When Ga₂MoO₅ [P1̄] is calculated with r²SCAN, the volume per atom is 10.9 Å3/atom.
We ran r²SCAN+U on Mg₂Nb₂VO₈ [C2/c] and found that its B_0 is 151 GPa.
We ran r²SCAN+DMFT at 600 K with a fixed double counting, paramagnetic on Co20Al3B6 [Fm-3m] (double counting: fixed, bands: r2scan, kelvin: 600) and found that its DMFT gap in the paramagnetic phase is 0.0 eV, its largest PM-state long-lived site magnetic moment along one axis calculated with DMFT is 0.44 μB and its largest unscreened (instantaneous) local moment along one axis within DMFT is 1.46 μB.
When BeAlVO₄ [Pnma] is calculated with r²SCAN+U, the formation enthalpy is -3.00 eV per atom.
Experimentally, Cs2O (R-3m) has a volume of 33.10 Å³/atom (diffraction). We ran r²SCAN on caesium oxide [Fm3̄m] and found that its volume per atom is 30.9 Å3/atom.
We ran AMSET (on r²SCAN's bands) on LiCdZnInTe4 [I-4] (light: lamp, lifetime: 1, gap: HSE06, bands: semilocal) and found that its electron mobility (μ_e) of the cell's absorber is 280.0 cm²/Vs and its hole mobility in the cell is 39.9 cm²/Vs.
When Hf₃MoAs₆ [P4/nmm] is calculated with r²SCAN+rVV10, the net spin moment is 0.00 μ_B/atom.
When MnFe2Pt [P4/mmm] is calculated with r²SCAN, the maximum atomic magnetic moment μ_max is 3.80 μB, the J_s is 2.16 T, the magnitude of the spin polarization at the Fermi level is 39 % and the energy gain of the FM state over the most stable alternative spin configuration is 5 meV per magnetic atom.